At the DFT-PBEsol level, TaNbCN (P6₃mc) (-1.6% (0001) biaxial strain) shows a lattice constant a of 3.051 Å, a lattice constant c of 10.66 Å, a density of 11.59 g/cm³, a mean distance to the nearest neighbour of 2.170 Å, a shortest distance from N to its first shell of neighbours of 2.249 Å and a longest distance from N to its first shell of neighbours of 2.305 Å. According to DFT-PBE, a free-standing 2D crystal of hafnium niobium selenide HfNbSe₄ (remark: doubtful) has a density of states within about 0.2 eV of the Fermi level of 0.427 states/eV per atom. According to RPBE, the magnesium zinc oxide MgZnO₂ (I4₁/amd) (under uniaxial strain of +1% in the [100] direction) has a calculated smallest direct gap of 3.242 eV. Experimentally, MgZnO2 (alloy, P63mc) has a band gap of 4.5 eV (film). At the PET-OMAD-S (machine-learned potential) level, the scandium indium nitride Sc₇InN₈ (Cmmm) shows a lowest optical phonon at the zone centre (negative if imaginary) of 120.9 cm⁻¹. At the r²SCAN+D3(BJ) level, the tin zinc oxide Sn₇ZnO₈ (Pmm2) shows a calculated band gap of 0.84 eV. At the PBE+D3(BJ) level, the tungsten molybdenum rhenium sulfide WMo₂ReS₈ (P3m1) ((0001) in-plane biaxial strain of +2.25%, no out-of-plane cell relaxation) (remark: doubtful) shows a density of states within about 0.4 eV of the Fermi level of 0.268 states/eV per atom and a spin polarisation near the Fermi level of 17.61 %. At the PBEsol0 level, Ba₃In₂O₃Se₃ (Imm2) (keeping the Ba₃In₂O₃S₃ lattice) shows a calculated band gap of 1.97 eV. At the DFT-PBE level, a free-standing 2D crystal of HfZrN₂Br₂ shows an electron affinity of 4.51 eV. At the GFN1-xTB (tight binding) level, TiSi5N8 (I-4) shows an electron effective mass of 3.92 electron masses. According to DFT-PBEsol, Ag₃In₄ intermetallic (I4/mmm) has a formation energy of 0.00 eV per atom. According to DFT-PBEsol, the tantalum tungsten carbide TaWC₂ (P4/mmm) (-1.5% (001) biaxial strain) (remark: doubtful) has an energy relative to the unstrained cell of 14.96 meV/atom. At the MACE-MPA-0 (machine-learned potential) level, NiAs-type PtSn (under uniaxial strain of -1% in the [112̄0] direction) shows a volume of 20.9 Å³ per atom. Experiment gives unstrained PtSn (P63/mmc) a volume of 19.78 Å³/atom (diffraction). According to DFT-r2SCAN, Au₃In intermetallic (Pm3̄m) has a density of states within about 0.2 eV of the Fermi level of 0.291 states/eV per atom and a mean Fermi velocity of 13.05 10⁵ m/s. At the DFT-PBE level, the barium calcium titanium oxide BaCaTi₂O₆ (I4mm) (keeping the BaSrTi₂O₆ lattice) shows a mean distance to the nearest neighbour of 2.038 Å and a mean distance from the Ca site to its 12 nearest neighbours of 2.860 Å. According to DFT-PBEsol, WMoRu2Co4 (Amm2) (+1% biaxial strain in the (001) plane) has a lattice constant a of 4.180 Å, a lattice constant b of 5.233 Å, a lattice constant c of 8.917 Å, a density of 12.22 g/cm³, a mean distance to the nearest neighbour of 2.518 Å and a shortest distance from Co to its first shell of neighbours of 2.505 Å. According to rSCAN, the lithium hafnium oxide Li₈HfO₆ (R3̄) (remark: doubtful) has an electron effective mass of 1.70 electron masses. At the HSE06@PBE level, Mg3P2 (Pn-3m) (+1.5% biaxial strain in the (111) plane) shows a calculated band gap of 1.67 eV. In the lab, unstrained Mg3P2 (Ia-3) shows a band gap of 1.6 eV (approximate value). According to PET-MAD-S 1.6+D3(BJ) (machine-learned potential), Sb2Se2Te (R-3m) has a volume of 28.8 Å³ per atom. In the lab, Sb2Se2Te (R3m) shows a volume of 28.79 Å³/atom (diffraction). At the r²SCAN+D3(BJ) level, the calcium thallium silicide CaTl₂Si₂ (P4mm) (+1% (110) biaxial strain) (remark: doubtful) shows a density of states within about 0.2 eV of the Fermi level of 0.214 states/eV per atom. According to RPBE, CsCNO (Pnma) has a calculated band gap of 4.82 eV. According to MACE-MPA-0 (machine-learned potential), the strontium tungsten oxide Sr₂WO₅ (Pnma) (+2% (001) biaxial strain) has an energy relative to the unstrained cell of 5.523 meV/atom and a mean in-plane stress, positive in tension of 2.921 GPa. At the DFT-PBE level, NaBiS2 (P4/mmm) shows an energy relative to the Fdd2 order of 82.63 meV/atom. At the DFT-r2SCAN level, Li4NiSi2O7 (Cc) shows a calculated gap between filled and empty bands at the mesh's k-points, which can be wider than the band gap (0 if under 0.1 eV) of 1.92 eV. According to GFN1-xTB (tight binding), the aluminum gallium oxide AlGa₃O₆ (R3) (-1.5% (0001) biaxial strain) has a volume of 10.1 Å³ per atom. At the DFT-PBE level, the lanthanum yttrium aluminum oxide La₂YAlO₆ (P3m1) shows an electron effective mass of 0.63 electron masses. According to rev-vdW-DF2, W₃Mo intermetallic (P2/m) (-0.8% (100) biaxial strain) has a density of states within about 0.2 eV of the Fermi level of 0.496 states/eV per atom and a mean Fermi velocity of 7.379 10⁵ m/s. At the DFT-PBE level, ScAlN2 (P3m1) (at 8 GPa) shows a calculated band gap of 3.28 eV. According to DFT-r2SCAN, rocksalt MgS has a calculated smallest direct gap of 4.665 eV. According to DFT-PBE, scheelite SrWO₄ (at 8 GPa) (remark: without LO-TO splitting) has a highest zone-center phonon of 922 cm⁻¹. In the lab, SrWO4 (I41/a) at ambient pressure shows a highest zone-centre phonon of 921 cm⁻¹ (room-temperature Raman scattering). At the DFT-PBE level, the lead titanium oxide PbTiO₃ (Amm2) shows a volume of 13.1 Å³ per atom. In experiments on PbTiO3 (P4mm), the volume is 12.62 Å³/atom (298 K, diffraction). According to DFT-r2SCAN, FeB-type TiSi (Pnma) (under uniaxial strain of -0.8% in the [010] direction) has a volume of 14.7 Å³ per atom. According to PET-OMat-S (machine-learned potential), HfZrGa6 (I4mm) has an elastic constant C44 of 46.78 GPa.